{"compound": "BaMg2", "space_group": "P63/mmc", "system": "(10-10) surface, 5.6 Å film", "method": "LDA", "remark": "doubtful", "near-Fermi-level density of states (DOS, window half-width ≈ 0.2 eV) [states/eV per atom]": 1.088}
{"compound": "GeSiTi", "space_group": "C2/c, no. 15", "method": "LDA", "near-Fermi-level density of states (DOS, window half-width ≈ 0.4 eV) [states/eV per atom]": 0.374}
{"compound": "Ge2Mn2Th (1 0 0) surface", "space_group": "I4/mmm, no. 139", "system": "t_film = 8.0 Å", "method": "r²SCAN", "remark": "doubtful: it includes the strain energy of another functional's geometry", "surface energy per unit area [J m⁻²]": 1.58}
{"compound": "In2AlPAs2", "space_group": "P3m1", "system": "Sn substituting for In (next to 1 As and 3 P), 1 in 8", "method": "PET-OMat-S (machine-learned potential)", "substitutional energy [eV]": 0.64}
{"compound": "thorium hexaboride (ThB6)", "space_group": "Pm-3m, no. 221", "method": "r²SCAN", "average volume per atom [Å³/atom]": 9.9, "experiment": "volume 9.80 Å³/atom (diffraction)"}
{"compound": "CuFe5N2Pd2", "space_group": "I4/mmm, no. 139", "method": "SevenNet-l3i5 (machine-learned potential)", "average volume per atom [Å³/atom]": 11.6}
{"compound": "NbS2Se4TaW", "space_group": "Cm, no. 8", "system": "two-dimensional crystal, 1L", "method": "LDA", "remark": "doubtful", "EA [eV]": 5.70}
{"compound": "O8Ti3Zr", "space_group": "Immm, no. 71", "method": "HSEsol", "calculated E_gap [eV]": 3.42}
{"compound": "GeNbSiTi", "space_group": "Cm, no. 8", "method": "PET-OMat-S (machine-learned potential)", "G_Hill [GPa]": 55.86, "Hill-averaged Young's modulus [GPa]": 146.3, "νH": 0.309, "longitudinal sound velocity vl (polycrystalline) [km s⁻¹]": 5.717, "polycrystalline transverse sound velocity [km s⁻¹]": 3.004, "elastic-constant Debye temperature TD [K]": 395.3}
{"compound": "galena (lead(II) sulfide)", "method": "GW (G0W0@PBE)", "calculated E_gap [eV]": 0.59, "experiment": "band gap 0.41 eV (direct)"}
{"compound": "CoPtSi2", "space_group": "Pmc21", "method": "PET-OMat-S (machine-learned potential)", "ΔHf [eV/atom]": -0.62}
{"compound": "4H-Cu", "space_group": "P63/mmc", "method": "PBE", "unit cell dimension a [angstrom]": 2.571, "cell parameter along the c axis [angstrom]": 8.383}